DFT results

## Mg3ZnO4 (R-3m, no. 166)
PBEsol results
volume: 9.5 Å³/atom

## InGaBi2 (P4_2/nmc, no. 137)
PBE results
volume: 29.1 Å³/atom

## Hf3C2N (I4/mmm)
AM05 results
volume: 12.0 Å³/atom

## CdCu2SiSe4 (Pmn2_1, no. 31)
PBE results
volume: 23.3 Å³/atom

## In3AsSb2 (I-4m2)
r²SCAN results
volume: 32.9 Å³/atom

## rock-salt LaSb (Fm-3m)
PBE results
volume: 35.3 Å³/atom
expt.: volume 34.17 Å³/atom (diffraction)

## MnFeTe2 (P-3m1, no. 164)
PBE results
volume: 19.8 Å³/atom

## Ga2Al2Sb3As (R3m)
PET-OMAD-S (machine-learned potential) results
volume: 27.4 Å³/atom

## Rb2Sb2Al2O7 (P-3m1, no. 164)
SevenNet-0 (machine-learned potential) results
volume: 18.9 Å³/atom

## rhombohedral BaTiO3
PET-OMat-S+D3(BJ) (machine-learned potential) results
volume: 13.1 Å³/atom
expt.: volume 12.85 Å³/atom (diffraction)

## SnSi (F-43m)
GFN1-xTB (tight binding) results
volume: 27.4 Å³/atom

## ZrTiO4 (P2/c)
rigid-ion Morse (force field) results
volume: 12.8 Å³/atom

## Ba2GeSe2S2 (P21/m)
MACE-MPA-0 (machine-learned potential) results
volume: 30.6 Å³/atom

## In3P2As (P3m1, no. 156)
PET-MAD-S 1.6 (machine-learned potential) results
volume: 26.6 Å³/atom

## TiMoS4 (Cm)
GFN1-xTB (tight binding) results
remark: doubtful: it relaxed to a cell whose proportions differ from the given one's by over 8%
volume: 17.5 Å³/atom

## BaCaNb2O6 (P4/mmm, no. 123)
r²SCAN results
volume: 13.3 Å³/atom

## HfZrTa2Nb2V2C8 (R3m, no. 160)
SevenNet-0 (machine-learned potential) results
volume: 11.1 Å³/atom

## L11 NiCu
PET-OMat-S (machine-learned potential) results
volume: 11.2 Å³/atom

## KInTe2 (I4/mcm)
PET-OMAD-S (machine-learned potential) results
volume: 33.3 Å³/atom
expt.: volume 33.53 Å³/atom (diffraction)

## γ-CuBr (F-43m)
PW91 results
volume: 24.0 Å³/atom
expt.: volume 23.09 Å³/atom (diffraction)

## BiRuO3 (R3c)
PBE results
volume: 12.3 Å³/atom

## Al7InP2As2Sb4 (Cm, no. 8)
PBE+D3 results
volume: 26.2 Å³/atom

## Ru
PBE results
volume: 13.8 Å³/atom
expt.: volume 13.55 Å³/atom (diffraction)

## CsCl-type NiAl
PET-OMat-S (machine-learned potential) results
volume: 12.0 Å³/atom
expt.: volume 11.96 Å³/atom (diffraction)